Computed values

Calculations on Y2SSe2 [Immm] (+1.5% biaxial strain in the (100) plane) with WC yield an average volume per atom of 27.4 Å3/atom. Calculations on PtMg2Sr [R3m] with SevenNet-l3i5 (machine-learned potential) yield an average volume per atom of 26.6 Å3/atom. Calculations on TiZr3O8 [P-43m] (+1.6% biaxial strain in the (001) plane) with HSEsol yield a calculated Eg^dir of 5.024 eV. Calculations on CuZr2As4 [P-4m2] (-0.75% biaxial strain in the (001) plane) with r²SCAN+SOC yield a calculated energy band gap of 0.00 eV. With r2SCAN, we obtain for cubic Th3P4-type Ti3N4 an enthalpy of formation of -1.48 eV atom⁻¹. Calculations on CoCeGe3 [I4mm] with r2SCAN yield a cell parameter a of 4.287 Å, a lattice parameter c of 9.692 Å, a ρ of 7.773 g/cm³, a mean distance to the closest neighbouring atom of 2.451 Å, a smallest first-neighbour distance of cerium of 3.088 Å and a maximum first-shell Ce–neighbour separation r_max of 3.466 Å. Experimentally, it has a = 4.319, c = 9.83 Å (diffraction). With PET-MAD-S 1.6 (machine-learned potential), we obtain for Ga3ZnZr2 [R-3m] a bulk modulus B of 104 GPa. Calculations on GeSb2S2Te2 [R3m] with optB88-vdW yield an elastic stiffness constant C44 of 23.54 GPa and a Poisson's ratio (Hill) of 0.250.